Simulation summary

formula & symmetry & system & experiment & method & remark & result \\
\hline
Ga$_{4}$Cu$_{2}$S$_{6}$IBr & P1 & at p = 1.5 GPa & - & TASK & - & calculated smallest direct gap 1.800 eV \\
SnAg$_{2}$S$_{2}$Te & Cmc2$_{1}$ & - & - & TPSSh & - & calculated band gap 1.00 eV \\
Al$_{4}$MgY & F$\bar{4}$3m & - & - & OFR2 & - & mean atomic volume 19.1 A^3/atom \\
Al$_{2}$Sc$_{2}$YN$_{5}$ & R3m & biaxially strained by -1% in the (0001) plane & - & SevenNet-0 (machine-learned potential) & - & strain-induced change in total energy 2.988 meV per atom; average in-plane stress (tensile positive) -4.489 GPa \\
AgScSrTe$_{3}$ & C2/m & - & - & HSE06 & doubtful: it includes the strain energy of another functional's geometry & enthalpy of formation -1.27 eV per atom \\
PtBr$_{2}$I$_{2}$ & Cmmm & - & - & r2SCAN+D3(BJ) & - & mean atomic volume 30.0 A^3/atom \\
V2SnO6 & C2/c & - & - & MACE-MPA-0 (machine-learned potential) & - & bulk elastic modulus 81 GPa \\
hcp Ru & - & biaxially strained by +1.6% in the (0001) plane & unstrained Ru (P63/mmc): volume = 13.57 Å³/atom (diffraction) & EAM (force field) & - & mean atomic volume 14.1 A^3/atom \\